Calculated properties

Q: What does DFT (PBEsol) give for CdGa2Se4 [I-4] (on the lattice of CdGa2S4)?
A: The mh* (harmonic average over directions) is 0.229 m_e.

Q: What does r²SCAN+D3(BJ)-ATM give for CHfNW [P3m1]?
A: The DOS within ~0.2 eV of EF is 0.368 states/eV per atom and the average electron speed at the Fermi level is 3.642 10⁵ m/s.

Measurements on Y (P63/mmc) find a volume of 33.18 Å³/atom (diffraction).
Q: What does DFT (PBEsol) give for hcp Y?
A: The volume is 31.3 Å^3/atom.

Task: estimate the DFT (PBEsol) result for CrB-type BNb [Cmcm] (+0.5% uniaxial strain parallel to [010]) (remark: without LO-TO splitting).
Answer: highest Γ-point phonon frequency 625 1/cm

Q: What does r2SCAN meta-GGA give for tetragonal C₂Y ([001] axis strained by -3%, remaining dimensions unchanged)?
A: The DOS within ~0.2 eV of EF is 0.230 states/eV per atom, the average electron speed at the Fermi level is 10.11 10⁵ m/s, the ħω_p (directional average) is 7.189 eV, the Drude ħω_p (ab-plane component) is 6.467 eV, the ħω_p,c is 8.449 eV and the direction-averaged ρλ is 10.34 10⁻¹⁶ Ω m².

In experiments on BrRb (Fm-3m) at ambient pressure, the band gap is 7.7 eV (single crystal).
Task: estimate the PW91 result for rocksalt BrRb (P = 4.5 GPa).
Answer: calculated energy gap 4.92 eV

Task: estimate the DFT (PBEsol) result for Zn2STe [P-4m2] (+1.2% biaxial strain in the (001) plane).
Answer: mh* (harmonic average over directions) 0.229 m_e, Voigt–Reuss–Hill shear modulus 27.55 GPa, modulus of elasticity (Hill average) 71.59 GPa, elastic constant C11 104.5 GPa and elastic constant C12 28.19 GPa

Q: What does DFT-LDA give for rhombohedral CuO₂Sc (ε_biax = +3% in the (10-10) plane) (remark: doubtful)?
A: The mh* (harmonic average over directions) is 0.926 m_e.